| compound | space group | case | functional | remark | result | expt. |
|---|---|---|---|---|---|---|
| Pd3P2S8 | P-3m1 | -0.5% biaxial strain in the (0001) plane | PBE+D3(BJ) | - | volume per atom 22.1 Å³ per atom | unstrained Pd3P2S8 (P-3m1): volume = 22.54 Å³/atom (diffraction) |
| Ca2Cr2O5 | Pbam | biaxially strained by +2% in the (001) plane | optB88-vdW | not the ground state | largest on-site spin moment 2.723 Bohr magnetons | - |
| Nb2WVO8 | Pmmm | - | PET-OMat-S (machine-learned potential) | doubtful: it relaxed to a cell whose proportions differ from the given one's by over 8% | volume per atom 12.1 Å³ per atom | - |
| C7Si5 | Cm | - | SevenNet-0 (machine-learned potential) | - | bulk modulus 175 GPa | - |
| Zr5Te4 | I4/m | - | r2SCAN | - | ρ_calc 7.011 g/cm³; average nearest-neighbor distance 2.953 Å; lattice constant a 10.86 Å; c-axis lattice parameter 3.882 Å; mean first-shell distance at the Zr site 3.051 Å | a = 10.766, c = 3.842 Å (293 K, diffraction) |
| RbKH4N2 | Pm | -0.75% strain applied along the [100] axis | PET-OMAD-S (machine-learned potential) | - | volume per atom 13.8 Å³ per atom | - |
| BaSnO2 | P4mm | -1.5% biaxial strain in the (001) plane | LDA | doubtful: it relaxed to a cell whose proportions differ from the given one's by over 8% | volume per atom 17.3 Å³ per atom | - |
| PdNi3 | Fm-3m | under 3 GPa pressure | PBEsol | - | magnetic moment per atom 0.49 Bohr magnetons per atom | Ni0.75Pd0.25 (alloy, Fm-3m) at ambient pressure: saturation moment per atom = 0.59 μB |
| ZnSnO3 | C2/m | +3% strain along the [001] axis, no transverse cell relaxation | LDA | - | uniaxial normal stress (compression negative) 5.326 GPa | - |
| Al4TeSe2S | P3m1 | +0.8% strain applied along the [1-100] axis | SevenNet-l3i5+D3(BJ) (machine-learned potential) | - | volume per atom 26.0 Å³ per atom | - |
| Fe5Co4Pd | P4/mmm | biaxially strained by -1% in the (001) plane | PBE | - | volume per atom 11.9 Å³ per atom | - |
| ZrPtGe2 | Pmn21 | shear strain of +1.5% between the [010] and [100] directions | PBE | - | average nearest-neighbor distance 2.599 Å; smallest first-neighbour distance of germanium 2.542 Å; largest Ge–ligand distance in the first coordination shell 3.274 Å | - |